{"compound": "orthorhombic Zn2HgTe3", "space_group": "#44", "method": "DD-r2SCANH", "computed smallest direct gap [eV]": 1.407}
{"compound": "orthorhombic SnPbTe2", "space_group": "#59", "method": "revM06", "computed smallest direct gap [eV]": 2.133}
{"compound": "rhombohedral Ca2SSe", "space_group": "#166", "system": "uniaxial [0001] strain of -0.75%", "method": "PBEsol+SOC", "computed smallest direct gap [eV]": 2.804}
{"compound": "trigonal ThNa2P2", "space_group": "#164", "method": "DD-r2SCANH", "computed smallest direct gap [eV]": 2.564}
{"compound": "orthorhombic HgSO4", "space_group": "#31", "method": "HSE", "computed smallest direct gap [eV]": 3.702}
{"compound": "rhombohedral MoWO6", "space_group": "#160", "system": "at 4 gigapascals", "method": "HSE", "remark": "doubtful: two programs disagree under PBEsol", "computed smallest direct gap [eV]": 3.368}
{"compound": "MgZnO2", "space_group": "P3m1", "method": "GGA-PBEsol", "computed smallest direct gap [eV]": 1.727, "experiment": "MgZnO2 (alloy, P63mc): band gap 4.5 eV (film)"}
{"compound": "tetragonal GaAgMg2Te4", "space_group": "#121", "system": "uniaxially strained by +4.5% along [001], zero transverse strain", "method": "HISS", "computed smallest direct gap [eV]": 2.404, "energy relative to the unstrained cell [meV/atom]": 10.84, "uniaxial stress, positive in tension [GPa]": 2.376}
{"compound": "hexagonal SnLiN", "space_group": "#186", "system": "in the LiGeN lattice", "method": "mBJ", "computed smallest direct gap [eV]": 1.461}
{"compound": "trigonal Ga5InPAs5", "space_group": "#156", "method": "r2SCANh+SOC", "computed smallest direct gap [eV]": 0.991}
{"compound": "AgSbF6", "space_group": "R-3", "system": "at 3 GPa", "method": "HSE", "computed smallest direct gap [eV]": 3.964}
{"compound": "monoclinic SnIn2I4", "space_group": "#12", "system": "at 2 gigapascals", "method": "HSE", "computed smallest direct gap [eV]": 0.840}
{"compound": "cubic AlAuTi", "space_group": "#216", "system": "in the HfAuAl lattice", "method": "evGW0@r2SCAN", "computed smallest direct gap [eV]": 1.387}
{"compound": "monoclinic PtSnS2Se2", "space_group": "#12", "system": "uniaxially strained by +1.6% along [001], zero transverse strain", "method": "r2SCAN+D3(BJ)", "computed smallest direct gap [eV]": 1.161}
{"compound": "monoclinic Ti2PbO5", "space_group": "#5", "system": "in the BaTi2O5 lattice", "method": "r2SCAN+rVV10", "computed smallest direct gap [eV]": 2.933}
{"compound": "orthorhombic InBiO3", "space_group": "#33", "method": "PBEsol0", "computed smallest direct gap [eV]": 4.921}